PBEsol gives rock-salt lithium chloride (space group Fm-3m, cubic) (+1.2% biaxial strain in the (001) plane) a min. optical phonon freq. at Γ (imag. as negative) of 181.8 cm-1.
MS2 predicts that ScInAl2N4 (space group P4mm) (on the lattice of ScGaAl2N4) has a conduction-band effective mass of 0.29 m₀.
LDA predicts that half-Heusler TiPdGe has a conduction-band effective mass of 1.14 m₀.
PBE predicts that ordered ZnS0.5Te0.5 (space group P3m1, trigonal) (+2% biaxial strain in the (0001) plane) has a volume per atom of 25 Å3/atom.
PBEsol gives NaAlSi (space group P4/nmm, tetragonal) a unit cell dimension a of 4.104 angstrom, a lattice constant c of 7.294 angstrom, a D_calc of 2.110 g cm⁻³, a mean NN distance of 2.744 angstrom, a d_min(Al–first shell) of 2.560 angstrom and a longest Al–X distance (X = first-shell neighbor) of 2.560 angstrom. Experiment gives it a = 4.119, c = 7.362 Å (polycrystal).
PBEsol predicts that In3AlSb4 (space group P-4m2) (remark: doubtful: the gap is so narrow that the bands may be crossed or inverted) has a calculated electronic band gap of 0.0 eV.
PBEsol predicts that HfTaTi2N4 (space group I-4m2) has a bulk modulus B of 307 GPa.
LDA predicts that HfTa2C3 (space group I4/mmm, tetragonal) has a volume per atom of 11 Å3/atom.
r2SCAN gives Zr2TaNbN4 (space group P-6m2) (remark: without LO-TO splitting) a highest phonon wavenumber at q = 0 (without LO–TO splitting) of 656 cm-1.
MACE-MPA-0 (machine-learned potential) gives AlHfCN (space group R3m, rhombohedral) a min. optical phonon freq. at Γ (imag. as negative) of 164.2 cm-1.
GLLB-SC predicts that c-boron arsenide has a hole conductivity effective mass (directional harmonic mean) of 0.231 m₀.
PBEsol gives NbCuRhAl (space group P4mm) (remark: without LO-TO splitting) a highest phonon wavenumber at q = 0 (without LO–TO splitting) of 320 cm-1.
PBEsol predicts that PdAgSnSb (space group P3m1, trigonal) has a DOS near EF (about ±0.2 eV) of 0.393 states/eV per atom, an average vF of 8.541 10⁵ m/s, a modulus of rigidity (Hill average) of 26.19 GPa, a VRH Young's modulus of 71.57 GPa, an elastic modulus C11 of 118.9 GPa and an elastic modulus C12 of 86.49 GPa.
PBEsol gives ordered SrTe0.25Se0.75 (space group Pm-3m, cubic) a static dielectric constant κ of 13.
PBE gives FeSi-type PtAl a DOS near EF (about ±0.2 eV) of 0.167 states/eV per atom.
WC gives L12 scandium trialuminide (+1.6% biaxial strain in the (111) plane) a DOS near EF (about ±0.2 eV) of 0.341 states/eV per atom and an average vF of 6.860 10⁵ m/s.
MEAM (force field) predicts that lithium metal (Li) (space group Im-3m, cubic) (at 0.5 GPa) has a volume per atom of 20 Å3/atom. When Li (Im-3m) at ambient pressure is measured, the volume is 21.61 Å³/atom (293 K, diffraction).
PBEsol gives InCu2Sb (space group P-6m2, hexagonal) an elastic modulus C13 of 56.56 GPa, an elastic modulus C33 of 166.5 GPa, an elastic modulus C44 of 50.53 GPa, a ħω_p (directional average) of 6.936 eV, a bare in-plane plasma frequency ωp,ab of 7.399 eV and a Drude ħω_p (c-axis component) of 5.903 eV.
PBEsol predicts that LiYSe2 (space group R-3m, rhombohedral) has a static dielectric constant κ of 18.
r2SCAN predicts that zinc-blende indium(III) phosphide has a hole conductivity effective mass (directional harmonic mean) of 0.165 m₀. As measured, it has a hole mass of 0.64 m_e (weighted average).
PET-OMAD-S (machine-learned potential) gives AlPb (space group P4/mmm, tetragonal) a volume per atom of 24 Å3/atom.
PBEsol gives c-boron nitride (-0.5% biaxial strain in the (111) plane) a bulk modulus B of 399 GPa. In the lab, unstrained BN (cubic, F-43m) shows a bulk modulus of 369 GPa.
PBEsol gives Al2BP3 (space group P3m1, trigonal) a calculated direct band gap of 1.219 eV.
PBE predicts that CsCl-type RuSi (space group Pm-3m) has a volume per atom of 13 Å3/atom.
r2SCAN predicts that cesium peroxide (CsO) (space group Immm, orthorhombic) (-1.2% biaxial strain in the (001) plane) has a longest O–X distance (X = first-shell neighbor) of 1.509 angstrom and an out-of-plane strain ε⊥ for the (001) orientation of 0.640 %.
HSE03 gives ordered Cd0.5Hg0.5S (space group R3m, rhombohedral) a calculated electronic band gap of 1.0 eV.
GFN1-xTB (tight binding) gives B3PN2 (space group Imm2, orthorhombic) a bulk modulus B of 272 GPa.
GW (G0W0@PBE) predicts that 2H-silicon (+2.25% shear strain between [1-100] and [11-20]) has a calculated direct band gap of 1.514 eV. When unstrained Si (Fd-3m) is measured, the smallest direct gap is 3.48 eV.
PBEsol predicts that TiSiN (space group I-4m2, tetragonal) has a DOS near EF (about ±0.2 eV) of 0.724 states/eV per atom.
vdW-DF-C09 predicts that lanthanum scandate (LaScO3) (space group P-6m2, hexagonal) (at 3 GPa) has a calculated electronic band gap of 1.3 eV. As measured, LaScO3 (Pnma) at ambient pressure has a band gap of 6.0 eV (onset of optical conductivity).
PET-OMAD-S (machine-learned potential) predicts that epsilon-iron monosilicide (at 16 GPa) has a bulk modulus B of 297 GPa. Experiment gives FeSi (P213) at ambient pressure a bulk modulus of 178 GPa (X-ray diffraction in a diamond anvil cell).
r2SCAN+rVV10 predicts that ε-titanium dihydride (space group I4/mmm, tetragonal) (at 6 GPa) has a volume per atom of 7 Å3/atom. As measured, TiH2 (I4/mmm) at ambient pressure has a volume of 7.25 Å³/atom (diffraction).